## spinel Cr$_{2}$Se$_{4}$Zn
r2SCAN+D3 results
remark: D3 may have made this false
mean atomic volume: 20.5 Å^3/atom

## manganese tungstate (MnWO4) (P2/c)
revTPSS results
mean atomic volume: 11.4 Å^3/atom
experiment: volume 11.50 Å³/atom (diffraction)

## tetragonal BaTiO3 (P4mm)
HSEsol results
mean atomic volume: 12.5 Å^3/atom
experiment: volume 12.81 Å³/atom (298 K, diffraction)

## PbSiO3 (P2/c)
RPBE results
mean atomic volume: 16.7 Å^3/atom
experiment: volume 14.93 Å³/atom (diffraction)

## LiMgPO4 (Pnma)
r2SCANh results
mean atomic volume: 9.9 Å^3/atom
experiment: volume 10.05 Å³/atom (diffraction)

## α-Bi$_{2}$Mo$_{3}$O$_{12}$
rev-vdW-DF2 results
mean atomic volume: 14.1 Å^3/atom
experiment: volume 14.13 Å³/atom (296 K, diffraction)

## rhombohedral GeO$_{4}$Zn$_{2}$
DFT (r2SCAN) results
mean atomic volume: 13.3 Å^3/atom
experiment: volume 13.41 Å³/atom (diffraction)

## potassium antimonide (KSb) (No. 14)
hybrid DFT (HSE06) results
mean atomic volume: 38.8 Å^3/atom
experiment: volume 37.39 Å³/atom (diffraction)

## alpha-Pt$_{2}$Si
PET-OMATPES (a learned potential that was trained on r2SCAN), at its own relaxed structure and not DFT's results
mean atomic volume: 15.6 Å^3/atom
experiment: volume 15.49 Å³/atom (diffraction)

## alpha-AuTi
DFT (PBEsol) results
mean atomic volume: 16.4 Å^3/atom
experiment: AuTi (Pm-3m): volume 17.23 Å³/atom (diffraction)

## manganese zinc arsenide (Mn$_{2}$ZnAs$_{2}$) (No. 164)
PBE+D3 results
mean atomic volume: 14.8 Å^3/atom
experiment: volume 19.13 Å³/atom (diffraction)

## K3SmAs2S8 (C2/c)
vdW-DF-cx results
mean atomic volume: 27.1 Å^3/atom
experiment: volume 27.49 Å³/atom (220 K, diffraction)

## alpha-As$_{2}$BaZn$_{2}$
r2SCANh results
mean atomic volume: 23.1 Å^3/atom
experiment: volume 23.19 Å³/atom (diffraction)

## AlGdO$_{3}$ perovskite (No. 62)
BLYP results
mean atomic volume: 10.9 Å^3/atom
experiment: volume 10.38 Å³/atom (295 K, diffraction)

## barium bismuth iron sulfide (Ba$_{2}$BiFeS$_{5}$) (No. 62)
DFT (PBEsol) results
mean atomic volume: 25.1 Å^3/atom
experiment: volume 26.52 Å³/atom (293 K, diffraction)

## gamma-Ni
DFT (PBE) results
mean atomic volume: 10.9 Å^3/atom
experiment: volume 10.94 Å³/atom (diffraction)

## Be3Mn4Si3O12S (P-43n)
rVV10 results
mean atomic volume: 12.5 Å^3/atom
experiment: volume 12.14 Å³/atom (diffraction)

## palladosilicide (Pd$_{2}$Si)
DFT (PBEsol) results
mean atomic volume: 13.9 Å^3/atom
experiment: volume 13.94 Å³/atom (diffraction)

## AlCaF$_{6}$Li (LiCAF)
vdW-DF2 results
mean atomic volume: 12.2 Å^3/atom
experiment: volume 11.63 Å³/atom (diffraction)

## rocksalt CaS
PET-MAD (a learned potential that was trained on r2SCAN), at its own relaxed structure and not DFT's results
mean atomic volume: 23.2 Å^3/atom
experiment: volume 23.03 Å³/atom (diffraction)

## GeS$_{3}$Sn (No. 14)
vdW-DF-cx results
mean atomic volume: 23.7 Å^3/atom
experiment: volume 24.47 Å³/atom (diffraction)

## monoclinic double perovskite NbO$_{6}$Sr$_{2}$Y
RPBE results
mean atomic volume: 14.7 Å^3/atom
experiment: volume 14.05 Å³/atom (293 K, diffraction)

## Cs$_{2}$Ge$_{3}$S$_{8}$Zn (No. 14)
vdW-DF-cx results
remark: it relaxed far from the starting structure
mean atomic volume: 26.9 Å^3/atom
experiment: volume 27.55 Å³/atom (293 K, diffraction)

## Magnéli phase O$_{29}$W$_{10}$
PBE+D3 results
remark: D3 may have made this false
mean atomic volume: 14.2 Å^3/atom
experiment: volume 13.67 Å³/atom (diffraction)

## AlClO (No. 59)
rev-vdW-DF2 results
mean atomic volume: 15.0 Å^3/atom
experiment: volume 16.71 Å³/atom (diffraction)

## L12 Pt$_{3}$Sc
DFT (r2SCAN) results
mean atomic volume: 15.7 Å^3/atom
experiment: volume 15.50 Å³/atom (diffraction)

## indium aluminum phosphide (InAlP$_{2}$) (No. 122)
DFT (PBE) results
mean atomic volume: 23.4 Å^3/atom

## MnGeP2 (I-42d)
r2SCAN+rVV10 results
mean atomic volume: 20.4 Å^3/atom

## zirconium iodide (ZrI$_{3}$) (No. 59)
r2SCAN0 results
mean atomic volume: 41.6 Å^3/atom
experiment: ZrI3 (P63/mcm): volume 37.78 Å³/atom (diffraction)

## Co-Ga compound CoGa$_{3}$ (No. 136)
HSE06+D3 results
mean atomic volume: 14.6 Å^3/atom
experiment: volume 15.60 Å³/atom (diffraction)

## C15 Fe$_{2}$Gd
BEEF-vdW results
mean atomic volume: 16.9 Å^3/atom

## rutile F$_{2}$Mn (No. 136)
PBE+U results
mean atomic volume: 13.9 Å^3/atom
experiment: volume 13.11 Å³/atom (diffraction)